Q: What does r2SCAN+rVV10 give for ordered Mg₀.₅Cd₀.₅S in I4̄2d, #122?
A: The mean atomic volume is 23.7 Å^3/atom.

Task: estimate the r2SCAN+rVV10 result for silver scandium chloride (Ag₃ScCl₆) in R3̄, #148.
Answer: mean atomic volume 23.1 Å^3/atom

Q: What does r2SCAN+rVV10 give for erbium uranium telluride (ErUTe₄) in Imm2, #44?
A: The mean atomic volume is 30.2 Å^3/atom.

Q: What does r²SCAN give for GeNi₄P₃Y₂ in P4mm, #99?
A: The mean atomic volume is 14.4 Å^3/atom.

Task: estimate the r²SCAN result for CsMg₂O₁₀P₃ in Pbcn, #60.
Answer: mean atomic volume 14.8 Å^3/atom
Experiment gives CsMg2O10P3 (Pbcn) a volume of 14.72 Å³/atom (293 K, diffraction).

Task: estimate the r²SCAN result for copper gold silicide (Cu₈Au₂Si) in C2/m, #12.
Answer: mean atomic volume 12.7 Å^3/atom

Q: What does r²SCAN give for vanadium iridium silicide (V₆IrSi) in F4₁32, #210?
A: The mean atomic volume is 13.1 Å^3/atom.

Task: estimate the optB86b-vdW result for tin telluride (SnTe₃) in P2₁/m, #11.
Answer: mean atomic volume 33.1 Å^3/atom

Q: What does r²SCAN give for intermetallic Fe₅Ni₄ in I4/mmm, #139?
A: The mean atomic volume is 11.3 Å^3/atom.

Task: estimate the r²SCAN result for ordered MgGe₀.₅Si₀.₅N₂ in I4̄, #82.
Answer: mean atomic volume 11.1 Å^3/atom

Q: What does HSE06 give for olivine-type CaMnO₄Si?
A: The mean atomic volume is 12.8 Å^3/atom.

Q: What does r2SCAN+rVV10 give for AgInTeSe in I212121?
A: The mean atomic volume is 30.4 Å^3/atom.

Task: estimate the r²SCAN result for Mg₃₂PRh₃₁Si₃₂ in Cm, #8.
Answer: mean atomic volume 15.4 Å^3/atom

Task: estimate the r²SCAN result for ordered CdTe₀.₂S₀.₈ in I4̄m2, #119.
Answer: mean atomic volume 27.1 Å^3/atom

Task: estimate the r2SCAN+rVV10 result for Fe4Ni in R-3m.
Answer: mean atomic volume 11.5 Å^3/atom

Task: estimate the r²SCAN result for intermetallic Ti₂RuAl in P4/mmm, #123.
Answer: mean atomic volume 15.1 Å^3/atom

Q: What does r²SCAN give for intermetallic Zr₂Ru in Fd3̄m, #227?
A: The mean atomic volume is 19.9 Å^3/atom.

Q: What does r2SCAN+D4 give for silver gold chloride (AgAuCl₄) in C2/c, #15?
A: The mean atomic volume is 24.6 Å^3/atom.
Measurements on it find a volume of 24.88 Å³/atom (diffraction).

Task: estimate the r2SCAN+rVV10 result for 1T-Nb2CS2 in P-3m1.
Answer: mean atomic volume 16.1 Å^3/atom
As measured, it has a volume of 15.82 Å³/atom (diffraction).

Q: What does r2SCAN+rVV10 give for barium yttrium sulfide (Ba₂Y₃S₆) in C2/m, #12?
A: The mean atomic volume is 27.4 Å^3/atom.

Task: estimate the r²SCAN result for praseodymium indium nitride (Pr₉In₃N₂) in P3̄m1, #164.
Answer: mean atomic volume 28.2 Å^3/atom

Task: estimate the r²SCAN result for strontium indium phosphide (SrInP) in Pnma, #62.
Answer: mean atomic volume 27.7 Å^3/atom

Task: estimate the r2SCAN+rVV10 result for vanadium carbide (V₃C₂) in Cmcm, #63.
Answer: mean atomic volume 9.6 Å^3/atom

Q: What does r²SCAN give for WRu3Si2 in P21/m?
A: The mean atomic volume is 13.6 Å^3/atom.

Task: estimate the HSE06 result for calcium zirconium oxide (CaZrO₃) in R3̄, #148.
Answer: mean atomic volume 13.6 Å^3/atom
Measurements on CaZrO3 (Pm-3m) find a volume of 12.99 Å³/atom (diffraction).

Q: What does r²SCAN give for titanium arsenide (Ti₅As₃) in Pnma, #62?
A: The mean atomic volume is 16.0 Å^3/atom.

Task: estimate the r²SCAN result for intermetallic CaCdBi₂ in I4/mmm, #139.
Answer: mean atomic volume 29.5 Å^3/atom

Task: estimate the r2SCAN+rVV10 result for NaC3ON3 in Pbca.
Answer: mean atomic volume 14.2 Å^3/atom

Q: What does HSE06 give for BaGeNa₂O₄ in I4̄2m, #121?
A: The mean atomic volume is 14.8 Å^3/atom.

Task: estimate the r2SCAN+rVV10 result for Li2Cu2ZrSe4 in C2/m.
Answer: mean atomic volume 19.1 Å^3/atom

Q: What does r²SCAN give for lanthanum silver silicide (La₂AgSi₃) in Fmmm, #69?
A: The mean atomic volume is 22.6 Å^3/atom.

Task: estimate the HSEsol result for Sr7Hg8CdS16 in P-1.
Answer: mean atomic volume 26.6 Å^3/atom